First-principles data

We ran HSE03 on thiospinel Cr$_2$FeS$_4$ and found that its largest atomic spin magnetic moment is 3.370 μB. In experiments on it, the ordered moment is 3.69 μB (for Fe, at 4 K, by neutron diffraction, on a powder).

When the neutral copper interstitial (Cu$_\text{i}$) in AlGaNP in #156 (36-atom cell, from the pure elements) is calculated with DFT (LDA) (remark: doubtful: it includes the strain energy of another functional's geometry), the formation energy is 1.14 eV.

We ran DFT-PBE on the (010) surface of Si2N2O in Cmc21 (5.5 Å film) (remark: doubtful: it includes the strain energy of another functional's geometry) and found that its surface energy is 2.02 J m⁻².

We ran PBEsol+D3 on a nitrogen atom occupying an oxygen lattice site (N$_\text{O}$) (site 4 of 5) in LaP$_3$O$_9$ in #20 (1 in 18) (remark: doubtful: differences from other cells or methods may come from unequal k-meshes, smearings or other settings) and found that its largest atomic spin magnetic moment is 0.805 μB.

When Sn$_4$ZnMgCd$_2$O$_{12}$ in #146 is calculated with DFT-PBEsol (remark: doubtful: it includes the strain energy of another functional's geometry), the enthalpy of mixing ΔH$_{mix}$ from the R3 end members CdZnSn$_2$O$_6$ and CdMgSn$_2$O$_6$ is 0.294 meV per atom.

We ran DFT-PBEsol on a neutral vacant platinum site (Va$_\text{Pt}$) in L12 ZnPt$_3$ (32-atom cell) and found that its average nearest-neighbor outward relaxation at the defect site is -0.053 angstrom and its largest atomic shift in the host crystal is 0.080 angstrom.

When Zr2Br5Cl3 in P1 is calculated with DFT (LDA), the effective mass of electrons is 2.70 m_e.

We ran PET-MAD-S 1.6 (machine-learned potential) on Sn$_3$ZrGeC$_3$ in #160 and found that its incompressibility is 107 GPa.

When an aluminum atom occupying a silicon lattice site (Al$_\text{Si}$) in SiO$_2$ in #182 (1 in 12) is calculated with DFT-PBEsol (remark: doubtful: the cell's symmetry or starting geometry may have kept it from a lower structure), the ⟨d⟩ from the doped site to its 4 NNs is 1.736 angstrom.

When ZrHfNi$_2$Co$_2$Si$_4$ in #21 is calculated with SCAN (remark: doubtful: it includes the strain energy of another functional's geometry), the enthalpy of mixing ΔH$_{mix}$ from the Cmmm end members Co$_4$HfZrSi$_4$ and Ni$_4$HfZrSi$_4$ is 5.150 meV per atom.

We ran DFT-PBE on a neutral vacant silicon site (Va$_\text{Si}$) (site 3 of 5) in GeSi$_5$ in #10 (24-atom cell, Si-rich) (remark: doubtful: the cell, or its vacuum, may be too small for this result) and found that its formation energy is 2.93 eV.

When a neutral indium antisite on the germanium site (In$_\text{Ge}$) in a sheet of GeIn$_2$Te$_4$ (28-atom cell, from the pure elements) is calculated with DFT-r2SCAN (remark: doubtful: the cell's symmetry or starting geometry may have kept it from a lower structure), the formation energy is -0.91 eV.

We ran PET-OMat-S (machine-learned potential) on NbTi$_3$N$_4$ in #166 and found that its elastic modulus C$_{44}$ is 172.5 GPa.

We ran DFT-HSE06 on the (11-20) surface of Cd4SSeTe2 in R3m (8.8 Å film) and found that its CBM depth below vacuum is 3.85 eV.

We ran DFT-PBEsol on a chlorine atom occupying a sulfur lattice site (Cl$_\text{S}$) in ullmannite NiSbS (1 in 8) and found that its substitution energy E$_{sub}$ is 0.54 eV.

When the (11-20) surface of CdZnO2 in R3m (5.1 Å film) is calculated with DFT-r2SCAN, the surface energy is 0.90 J m⁻².